trigonal Se in P3$_{2}$21 was studied in PBE+D3, where its a equals 4.068 angstrom and its unit cell dimension c equals 5.128 angstrom. Experiment gives it a = 4.364, c = 4.959 Å (hexagonal, 299 K, X-ray diffraction).

Within revPBE+D3, monoclinic MoOCl$_{2}$ in C2/m is found to have an a of 12.643 angstrom, a b-axis lattice constant of 3.768 angstrom, a unit cell dimension c of 6.508 angstrom and a beta of 105.63 °. As measured, MoOCl2 (C2/m) has a = 12.721, b = 3.755, c = 6.524 Å (monoclinic NbOCl2-type layered, on the paper's own axes).

monoclinic Li(H$_{2}$SeO$_{3}$)(HSeO$_{3}$) in Pc was studied in r2SCANh, where its a equals 5.440 angstrom, its b-axis lattice constant equals 7.929 angstrom, its unit cell dimension c equals 7.117 angstrom and its beta equals 122.89 °.

monoclinic BeAl$_{6}$O$_{10}$ in P2$_{1}$/c was studied in DFT (LDA), where its a equals 8.855 angstrom, its b-axis lattice constant equals 13.718 angstrom, its unit cell dimension c equals 9.486 angstrom and its beta equals 90.03 °.